{"formula": "Mg2Sc2Au4B", "sg": "#139", "xc": "GGA-PBEsol", "lowest zone-centre optic mode frequency (negative when imaginary) [cm-1]": -26.29}
{"formula": "Ba2CuAu", "sg": "#194", "xc": "vdW-DF3-opt2", "mean atomic volume [Å³ per atom]": 36.5}
{"formula": "Ga5AlN2Sb4", "sg": "P3m1", "xc": "PET-OMAD-S (machine-learned potential)", "remark": "without LO-TO splitting", "ω_max(Γ) [cm-1]": 606}
{"formula": "Ag4Pb2S2Te3Se", "sg": "#1", "xc": "PET-OMat-S (machine-learned potential)", "mean atomic volume [Å³ per atom]": 31.2}
{"formula": "BaTa2F6", "sg": "P-31m", "case": "on the lattice of BaV2F6", "xc": "SevenNet-l3i5 (machine-learned potential)", "remark": "without LO-TO splitting", "ω_max(Γ) [cm-1]": 369}
{"formula": "In3GaP3Sb", "sg": "#160", "case": "-1.5% [1-100] uniaxial strain", "xc": "GGA-PBEsol", "computed electronic band gap [eV]": 0.00}
{"formula": "MgAg2PbS4", "sg": "#111", "xc": "mBEEF", "mean atomic volume [Å³ per atom]": 24.9}
{"formula": "MgCd4SSe4", "sg": "#160", "xc": "GGA-PBEsol", "lowest zone-centre optic mode frequency (negative when imaginary) [cm-1]": 24.17}
{"formula": "Cd2VO4", "sg": "#12", "xc": "r²SCAN", "formation energy from the elements [eV/atom]": -1.72}
{"formula": "CaMgY4O8", "sg": "#38", "xc": "r²SCAN+D3(BJ)", "formation energy from the elements [eV/atom]": -3.54}
{"formula": "HgZn7S4Se4", "sg": "#156", "xc": "Stillinger-Weber (force field)", "bulk modulus B_0 [GPa]": 77}
{"formula": "Cu3Al5", "sg": "P2/m", "xc": "r²SCAN", "ρ [g/cm3]": 4.830, "mean nearest-neighbour (NN) spacing [Å]": 2.558, "a [Å]": 6.289, "lattice parameter b [Å]": 2.857, "lattice constant c [Å]": 6.573, "lattice parameter β (conventional cell) [deg]": 108.7}
{"formula": "tripotassium arsenide", "sg": "#194", "experimental value": "volume = 36.99 Å³/atom (diffraction)", "xc": "DFT-LDA", "mean atomic volume [Å³ per atom]": 33.9}
{"formula": "MgRuPdIn", "sg": "#216", "case": "biaxial ε_∥ = -1.6%, (111) plane", "xc": "PET-OMAD-S (machine-learned potential)", "remark": "without LO-TO splitting", "ω_max(Γ) [cm-1]": 296}
{"formula": "CsCaBr2Cl", "sg": "#65", "xc": "PBEsol+D3(BJ)", "remark": "doubtful", "harmonic mean of the directional hole effective masses [mₑ]": 1.136}
{"formula": "Ag2Tl", "sg": "#8", "case": "lattice fixed to that of Ag2Al", "xc": "r²SCAN", "lowest zone-centre optic mode frequency (negative when imaginary) [cm-1]": 64.21}
{"formula": "Ti4InGeC2", "sg": "#187", "xc": "GGA-PBEsol", "mean density of states in a window of roughly ±0.2 eV centred on E_F [states/eV per atom]": 0.402, "Hill-averaged shear modulus G_H [GPa]": 111.1, "modulus of elasticity (Hill average) [GPa]": 267.9, "elastic tensor component C11 [GPa]": 306.8, "elastic tensor component C12 [GPa]": 81.52, "elastic tensor component C13 [GPa]": 76.28}
{"formula": "Sc2SbAsO6", "sg": "R3m", "case": "-1.6% biaxial strain in the (10-10) plane", "xc": "r²SCAN", "strain energy per atom [meV/atom]": 3.112, "mean in-plane stress σ_∥ (positive = tensile) [GPa]": -2.132}
{"formula": "Zr2PtPd", "sg": "#65", "xc": "LDA (VWN)", "mean density of states in a window of roughly ±0.2 eV centred on E_F [states/eV per atom]": 1.081, "mean carrier speed at the Fermi energy [10⁵ m/s]": 4.450}
{"formula": "Ba4SnGeSeS7", "sg": "#1", "xc": "MACE-MPA-0+D3(BJ) (machine-learned potential)", "Hill-averaged shear modulus G_H [GPa]": 13.57, "modulus of elasticity (Hill average) [GPa]": 35.77, "maximum phonon frequency at Γ (simulation cell) [cm-1]": 369.4, "energy of mixing ΔE_mix (reference states: Ba4Sn2SeS7 and Ba4Ge2SeS7, both in space group P1) [meV/atom]": 5.166, "isotropic Poisson ratio (VRH)": 0.318, "longitudinal sound velocity v_l (polycrystalline) [km s⁻¹]": 3.426}
{"formula": "BaCuP", "sg": "#187", "xc": "DFT-LDA", "Hill-averaged shear modulus G_H [GPa]": 42.31, "modulus of elasticity (Hill average) [GPa]": 106.2, "elastic tensor component C11 [GPa]": 137.7, "elastic tensor component C12 [GPa]": 44.31, "elastic tensor component C13 [GPa]": 42.09, "elastic tensor component C33 [GPa]": 118.7}
{"formula": "YIn2SbTe6", "sg": "#6", "case": "lattice fixed to that of BiIn2SbTe6", "xc": "HSE", "computed electronic band gap [eV]": 0.63}
{"formula": "Co2NiGa3", "sg": "#123", "xc": "vdW-DF3-opt2", "mean atomic volume [Å³ per atom]": 11.8}
{"formula": "Ti2NbC2Si", "sg": "#187", "xc": "r²SCAN+D3(BJ)-ATM", "formation energy from the elements [eV/atom]": -0.88}
{"formula": "CuRh2", "sg": "#139", "xc": "PBEsol+SOC", "mean density of states in a window of roughly ±0.2 eV centred on E_F [states/eV per atom]": 1.431}
{"formula": "TaVPd2", "sg": "#99", "xc": "PET-OMat-S (machine-learned potential)", "maximum phonon frequency at Γ (simulation cell) [cm-1]": 247.4, "energy of mixing ΔE_mix (reference states: TaPd and VPd, both in space group P4/nmm) [meV/atom]": 5.058}
{"formula": "K2InBiCl6", "sg": "#146", "case": "shear strain of +2.25% between the [11-20] and [0001] directions", "xc": "GGA-PBEsol", "remark": "without LO-TO splitting", "ω_max(Γ) [cm-1]": 238}
{"formula": "Nb2TaVC4", "sg": "#166", "xc": "HSE", "mean density of states in a window of roughly ±0.2 eV centred on E_F [states/eV per atom]": 0.338}
{"formula": "GeFBr", "sg": "#12", "xc": "rVV10", "computed E_g^dir [eV]": 2.642}
{"formula": "AlMo4", "sg": "#87", "xc": "optB86b-vdW", "computed electronic band gap [eV]": 0.00}
{"formula": "CaLa2CrO6", "sg": "#148", "xc": "GGA-PBEsol", "net spin moment [Bohr magnetons per atom]": 0.20}
{"formula": "ScRhZn4", "sg": "#216", "xc": "SevenNet-0 (machine-learned potential)", "remark": "without LO-TO splitting", "ω_max(Γ) [cm-1]": 331}